DFT results

Within SG4, Sc<sub>4</sub>P<sub>2</sub>SeS (space group C2/c) (remark: doubtful: it includes the strain energy of another functional's geometry) is found to have an energy of mixing from Sc2PSe and Sc2PS in the Pmmn structure of 2.871 meV/atom. The (001) surface plane of NiIr<sub>2</sub>O<sub>6</sub> (space group P4<sub>2</sub>/mnm) (13.9 Å film) was studied in DFT-LDA, where its magnetic moment equals 0.2 μB per atom. Within B3LYP, GeSiO<sub>4</sub> (space group P-42<sub>1</sub>m) is found to have a calculated widest gap near the Fermi level of 5.442 eV and a calculated gap between filled and empty levels of 5.442 eV. A neutral tellurium vacancy (V<sub>Te</sub>) in a sheet of GaInSTe (36-atom cell) was studied in HSE06 hybrid DFT (remark: doubtful), where its ionization energy equals 6.1 eV. Ca2RhNi3Sb4 (space group P-4m2) was studied in MS-PBEl, where its density of states within about 0.4 eV of the Fermi level equals 0.588 states/eV per atom. Within HISS, the (100) surface plane of Mo<sub>2</sub>V<sub>7</sub> (space group C2/m) (13.5 Å film) is found to have a density of states within about 0.2 eV of the Fermi level of 0.705 states/eV per atom. The (110) surface plane of Heusler AlPd<sub>2</sub>Ti (space group Fm-3m) (19.7 Å film) was studied in DFT (PBEsol), where its surface energy equals 1.7 J/m². Within HSE06 hybrid DFT, the (110) surface plane of AgScBaS<sub>2</sub>Se (space group Cmcm) (11.5 Å film) is found to have a mean distance to the nearest neighbour of 2.636 Å, a distance between the film's outermost nuclei of 11.32 Å and a shortest distance between two atoms of 2.456 Å. Measurements on Cd0.5Zn0.5S0.5Se0.5 (wurtzite, P63mc) find a band gap of 2.45 eV (film, 300 K, optical transmission). ZnCdSSe (space group Pmn2<sub>1</sub>) was studied in HISS, where its calculated band gap equals 2.7 eV. Within DFT (PBEsol), SnFe<sub>2</sub>U<sub>2</sub> (space group P4/mbm) (remark: doubtful: the average over energy may be far from the value at the Fermi level itself, and can even change the other way) is found to have a density of states within about 0.4 eV of the Fermi level of 1.439 states/eV per atom. CsRbSe (space group P4/nmm) was studied in SevenNet-0 (machine-learned potential), where its shear modulus (Hill average) equals 5.17 GPa, its Young's modulus (Hill average) equals 13.73 GPa, its elastic constant C11 equals 19.94 GPa, its elastic constant C12 equals 11.35 GPa, its elastic constant C13 equals 8.77 GPa and its elastic constant C33 equals 22.26 GPa. Within r²SCAN+SOC, a carbon substitutional on arsenic (C<sub>As</sub>) in CuGeAsTe (space group R3m) (1 in 7) is found to have a density of states within about 0.4 eV of the Fermi level of 0.279 states/eV per atom. Ni<sub>2</sub>Co (space group I4<sub>1</sub>/amd) was studied in PET-OMat-S (machine-learned potential), where its bulk modulus equals 188 GPa. Within r2SCAN meta-GGA, S substituting for N (site 3 of 3) in Ti2Nb2CN3 (space group P4mm) (1 in 12) is found to have a substitution energy of 2.8 eV. The (100) surface plane of Ga<sub>2</sub>Hf (space group Cmmm) (5.9 Å film) was studied in DFT (PBEsol), where its density of states within about 0.2 eV of the Fermi level equals 0.571 states/eV per atom. Within optB86b-vdW, Co<sub>3</sub>ZrTi<sub>2</sub> (space group P4/mmm) is found to have a density of states within about 0.4 eV of the Fermi level of 0.950 states/eV per atom. Within r2SCAN meta-GGA, the (100) surface plane of ZnSrOTe (space group Cmc2<sub>1</sub>) (10.6 Å film) is found to have an ionization energy of 5.0 eV. Within DFT (PBEsol), GaZn<sub>2</sub>AuSr (space group I4mm) is found to have a density of states within about 0.4 eV of the Fermi level of 0.466 states/eV per atom. Within DFT (PBEsol), neutral hydrogen at an interstitial site (H<sub>i</sub>) in Ga<sub>3</sub>Mo (space group P4<sub>2</sub>/mnm) (32-atom cell, Ga-rich) is found to have a formation energy of 0.0 eV. NbTaTi<sub>4</sub>P<sub>2</sub> (space group Amm2) was studied in r2SCAN meta-GGA, where its volume equals 15 Å³ per atom. The (11-20) surface plane of InZnMoF<sub>6</sub> (space group P312) (11.0 Å film) was studied in HSE06 hybrid DFT, where its largest spin moment on one atom equals 1.978 μB. Sc2ZrAlSi (space group P4/mmm) was studied in DFT (PBEsol), where its elastic constant C33 equals 236.2 GPa, its elastic constant C44 equals 27.63 GPa, its Poisson's ratio (Hill average) equals 0.241, its longitudinal speed of sound in a polycrystal equals 6.443 km/s, its transverse speed of sound in a polycrystal equals 3.763 km/s and its elastic Debye temperature equals 434.3 K. Within DFT-LDA, rock-salt YS (space group Fm-3m) is found to have a density of states within about 0.4 eV of the Fermi level of 0.469 states/eV per atom. A cadmium substitutional on zinc (Cd<sub>Zn</sub>) (site 2 of 2) in Zn<sub>3</sub>NiZr<sub>4</sub> (space group P4/mmm) (1 in 12) was studied in MACE-MPA-0 (machine-learned potential), where its substitution energy equals 0.7 eV. A zirconium substitutional on hafnium (Zr<sub>Hf</sub>) (11-fold site) in CoHf<sub>6</sub>P<sub>2</sub> (space group P31m) (1 in 36) was studied in HSE06 hybrid DFT, where its density of states within about 0.4 eV of the Fermi level equals 0.473 states/eV per atom. A neutral Ba vacancy in BaZnOS (space group Pca21) (32-atom cell) was studied in r²SCAN+D4, where its net spin moment of the cell equals 2 μB and its largest spin moment on one atom equals 0.427 μB. Within r2SCAN meta-GGA, a neutral hafnium vacancy (V<sub>Hf</sub>) in HfPbK<sub>2</sub>Se<sub>4</sub> (space group P2/m) (32-atom cell, from the pure elements) is found to have a formation energy of 6.7 eV. Within DFT-LDA, HfSeHBr (space group R3m) (remark: doubtful: it includes the strain energy of another functional's geometry) is found to have a formation energy of -1.3 eV per atom. Within HSE06 hybrid DFT, a neutral Cu interstitial in MgHg3Se2Te2 (space group Pmm2) (32-atom cell, from the pure elements) (remark: doubtful: it includes the strain energy of another functional's geometry) is found to have a formation energy of 1.3 eV. A neutral cobalt antisite on the nickel site (Co<sub>Ni</sub>) (13-fold site) in Al<sub>3</sub>Ni<sub>2</sub>Co<sub>4</sub>Ti<sub>3</sub> (space group P4mm) (48-atom cell) was studied in r2SCAN meta-GGA (remark: doubtful), where its net spin moment of the cell equals 8.321 μB and its largest spin moment on one atom equals 1.467 μB. Within r²SCAN+D3(BJ), a freestanding sheet of YAsS<sub>4</sub> (space group P-1) (2 layers) is found to have a calculated band gap of 1.8 eV. Within r2SCAN meta-GGA, a neutral arsenic vacancy (V<sub>As</sub>) in TiHfAsP (space group P6<sub>3</sub>mc) (32-atom cell) is found to have a mean outward shift of the defect site's first shell of neighbours of 0.074 Å and a largest shift of a host atom of 0.141 Å.